Simulation summary

In<sub>3</sub>AlN<sub>4</sub> [P-43m], neutral missing N atom (VN), calculated in a cell of 32 atoms
functional: GGA-PBEsol
average outward displacement of the defect's nearest neighbors: 0.001 angstrom
maximum host-atom displacement Δr<sub>max</sub>: 0.320 angstrom

HfTi2Co3Ge2Si [Pm]
functional: GGA-PBE
remark: doubtful: it includes the strain energy of another functional's geometry
ΔH<sub>mix</sub> relative to Ti<sub>3</sub>Co<sub>3</sub>Ge<sub>2</sub>Si (P3) and Hf<sub>3</sub>Co<sub>3</sub>Ge<sub>2</sub>Si (P3): 1.009 meV per atom

SnGeS<sub>4</sub> [I4<sub>1</sub>/a], ultrathin sheet, 1L
functional: r²SCAN+D3(BJ)
average nearest-neighbor distance: 2.259 angstrom
separation of the outermost nuclei along the surface normal: 2.925 angstrom
unit cell dimension a: 5.098 angstrom

NbMoSe<sub>4</sub> [P-6m2], W at the Mo position (WMo), 1 of 4 replaced
functional: PBE+D3(BJ)
unit cell dimension a: 3.349 angstrom
lattice parameter c: 12.61 angstrom
⟨d<sub>NN</sub>⟩ (dopant site, 6-fold coordination): 2.543 angstrom
relative change in volume per atom: 0.134 %

Sn<sub>4</sub>Pt (001) surface [Ccce], d<sub>slab</sub> = 12.7 Å
functional: LDA
workfunction: 4.50 eV
experiment: Sn4Pt (orthorhombic Sn4Pt, Ccce): work function 4.7 eV (film, (010) face, photoemission secondary electron cut-off)

NiRu2Al3 [P-3m1]
functional: revPBE
remark: doubtful: it includes the strain energy of another functional's geometry
ΔH<sub>mix</sub> relative to RuAl (Pm-3m) and NiAl (Pm-3m): -58.80 meV per atom

NaCl-type hafnium carbide (001) surface, d<sub>slab</sub> = 13.8 Å
functional: GGA-PBEsol
average nearest-neighbor distance: 2.258 angstrom
slab thickness between the outermost nuclei: 11.53 angstrom
minimum interatomic distance: 2.202 angstrom

ordered Mg0.5Cd0.5Cl2 [C2/m]
functional: PET-OMAD-S+D3(BJ) (machine-learned potential)
bulk modulus B<sub>0</sub>: 25 GPa

HfTiGeSi3, (100) film, about 9 Å thick (on the ordered crystal's own axes), with Sn for the outermost Ge
functional: GGA-PBE
DOS within ~0.2 eV of E<sub>F</sub>: 0.541 states/eV per atom

FeMnNa<sub>4</sub>Cl<sub>8</sub> [P2/m], Pb at the Na position (PbNa) (7-fold site), 12.5% Pb doping
functional: HSE
remark: doubtful
calculated width of the largest electronic gap close to E<sub>F</sub>: 1.488 eV

HfZrO4 [P21/m], (010) surface, 7.2 Å film
functional: LDA
E<sub>vac</sub> − E<sub>CBM</sub>: 2.85 eV

CuNi3Sn2, (001) film, about 13 Å thick ({001} on the underlying tetragonal axes), with Al for the outermost Sn
functional: GGA-PBE
DOS within ~0.2 eV of E<sub>F</sub>: 0.540 states/eV per atom

CuCoGe<sub>2</sub> [Pmn2<sub>1</sub>], Pd at the Co position (PdCo), 25% Pd doping
functional: GGA-PBE
DOS within ~0.4 eV of E<sub>F</sub>: 0.400 states/eV per atom

Na3Bi [Fm-3m]
functional: r²SCAN
calculated VBM–CBM gap: 0.25 eV
experiment: Na3Bi (bilayer (two triple layers), (001) oriented, P63/mmc): band gap 0.41 eV (few layers, film, 2 layers, 5 K, scanning tunnelling spectroscopy)

Ca<sub>4</sub>Si<sub>6</sub>BC [R3]
functional: GGA-PBEsol
remark: doubtful: it includes the strain energy of another functional's geometry
heat of formation: -0.24 eV/atom

CoIrSi<sub>2</sub> (001) surface [P2<sub>1</sub>], d<sub>slab</sub> = 13.9 Å
functional: revPBE
workfunction: 4.42 eV

InPt<sub>4</sub>Pr [F-43m], Pb at the In position (PbIn), 1 of 4 replaced
functional: GGA-PBEsol
substitution energy E<sub>sub</sub>: 0.60 eV

rocksalt indium monotelluride, neutral missing Te atom (VTe), calculated in a cell of 32 atoms
functional: GGA-PBEsol
DOS within ~0.4 eV of E<sub>F</sub>: 0.396 states/eV per atom

TiCrS4 [P2/m], sheet, 1 layer
functional: r²SCAN
DOS within ~0.2 eV of E<sub>F</sub>: 0.290 states/eV per atom
DOS spin polarization near E<sub>F</sub>: 68.19 %
maximum local spin moment: 2.572 μB

In<sub>2</sub>PSb (11-20) surface [R3m], d<sub>slab</sub> = 4.4 Å
functional: LDA
ionization energy: 5.14 eV

Al<sub>9</sub>Nb<sub>3</sub>Ti<sub>4</sub> [P4/mmm], neutral Nb-on-Al antisite defect (NbAl) (next to 8 Al and 4 Ti), calculated in a cell of 32 atoms
functional: GGA-PBEsol
DOS within ~0.4 eV of E<sub>F</sub>: 0.613 states/eV per atom

Al<sub>5</sub>BaO<sub>9</sub> [P6<sub>3</sub>/mmc]
functional: MACE-MPA-0 (machine-learned potential)
heat of formation: -3.05 eV/atom

GaInSbAs [Pm]
functional: PET-MAD-S 1.6 (machine-learned potential)
heat of formation: -0.27 eV/atom

CuAu-I GaAlAs<sub>2</sub>
functional: GGA-PBEsol
calculated VBM–CBM gap: 0.99 eV

Hg<sub>3</sub>Cd<sub>2</sub>ZnS<sub>3</sub>Te<sub>3</sub> [Cm], neutral Te-on-Hg antisite defect (TeHg) (site 1 of 2), pure-element reservoirs, 36-atom supercell
functional: r²SCAN
E<sub>f</sub>: 1.82 eV

RbO3Br [R3m], (11-20) surface, 6.1 Å film
functional: r²SCAN+D3(BJ)-ATM
ionization energy: 6.91 eV

Hf<sub>2</sub>S<sub>3</sub>Se [Cm], ultrathin sheet, 2-layer-thick film
functional: r²SCAN+rVV10
direction-averaged hole mass m<sub>h</sub> (harmonic mean): 0.239 m0

gallium selenide, ultrathin sheet
functional: r²SCAN
E<sub>vac</sub> − E<sub>CBM</sub>: 3.47 eV

palladium, film with its surfaces parallel to the (10-10) planes, thickness ~14 Å, Ag replacing the outermost Pd atoms
functional: PW91
DOS within ~0.2 eV of E<sub>F</sub>: 1.862 states/eV per atom

corundum-type indium(III) oxide (0001) surface [R-3c], d<sub>slab</sub> = 7.2 Å
functional: HSE06@PBE
E<sub>vac</sub> − E<sub>CBM</sub>: 4.90 eV
experiment: In2O3 (Ia-3): electron affinity 4.5 eV

Sn2AsBr [Pmn21], sheet, 1 layer
functional: SCAN
E<sub>vac</sub> − E<sub>CBM</sub>: 4.63 eV

titanium dioxide (001) surface [Pnma], d<sub>slab</sub> = 18.0 Å
functional: GGA-PBEsol
specific surface energy: 0.79 J/m^2
experiment: TiO2 (rutile, P42/mnm): mean surface energy 2.2 J/m² (calorimetry)